Computed values

According to rev-vdW-DF2, a two-dimensional structure of molybdenum disulfide (MoS2) (bilayer, parallel stacking, S over S) has a valence band maximum below the vacuum level of 5.90 eV.
According to PBEsol+SOC, Lu in P63/mmc has a calculated E_g of 0.00 eV. Measurements on it find a band gap of 0 eV (a metal, no gap).
At the rev-vdW-DF2 level, a two-dimensional structure of Bi2SeTe2 shows a lattice parameter a of 4.307 Å, a mean nearest-neighbour (NN) spacing of 3.033 Å and a thickness excluding van der Waals radii of 7.470 Å.
According to r2SCAN, CsAgO in Cmcm, No. 63 has a formation energy of -0.86 eV per atom.
According to rev-vdW-DF2, Sn2Ge2SSeTe2 in Pm (2 + 2 superlattice) has a formation energy of -0.26 eV per atom.
At the CHGNet 0.3.0 (machine-learned potential) level, 4H-Ag in P63/mmc shows a volume per atom of 18.0 Å³ per atom. Experimentally, it has a volume of 18.04 Å³/atom (diffraction).
At the PBE level, ordered In0.5Ga0.5P0.5Sb0.25As0.25 in Pmm2, No. 25 ((2,2) superlattice) shows a density ρ of 4.907 g/cc, a mean nearest-neighbour (NN) spacing of 2.523 Å, a lattice parameter a of 4.182 Å, a b-axis length of 4.235 Å, a lattice constant c of 23.99 Å and an average distance from As to its 4 nearest neighbors of 2.583 Å.
According to PET-OMAD-S (machine-learned potential), ordered PtGe0.5Si0.5 in Pmc21, No. 26 has a formation energy of -0.61 eV per atom.
At the PBEsol level, magnesium metagermanate (MgGeO3) in Cm, No. 8 shows a volume per atom of 10.8 Å³ per atom. Experimentally, MgGeO3 (C2/c) has a volume of 10.88 Å³/atom (293 K, diffraction).
At the rev-vdW-DF2 level, ordered Mo0.5W0.5SSe0.75Te0.25 in Pm, No. 6 ((1,1) superlattice) (remark: doubtful) shows a conduction-band effective mass of 0.68 m0.
According to HSE06, a two-dimensional structure of molybdenum ditelluride (MoTe2) (2L, θ = 180°, Te atop Mo) has a calculated E_g of 1.44 eV.
At the LDA level, Al2AsP in R3m shows a density ρ of 3.118 g/cc, a mean nearest-neighbour (NN) spacing of 2.380 Å, a lattice parameter a of 3.919 Å, a lattice constant c of 19.20 Å and an average distance from P to its 4 nearest neighbors of 2.377 Å.
According to SevenNet-l3i5 (machine-learned potential), ZrClF in P63/mmc, No. 194 has a formation energy of -1.85 eV per atom.
At the revPBE+D3(BJ) level, a two-dimensional structure of BiSbSe2Te (2L, θ = 180°, Se atop Sb) shows an interlayer binding energy of the bilayer of 0.581 J/m^2.
According to SCAN, Mo6IrPt in Pm-3, No. 200 ((1,1) superlattice) has a N(E) within ~0.4 eV of E_F of 1.079 states/eV per atom.
At the r2SCAN level, ordered Cs0.5Rb0.5SnBr3 in P4/mmm, No. 123 ((1,1) superlattice) shows a directional harmonic mean hole mass ⟨1/m_h*⟩⁻¹ of 0.072 m0.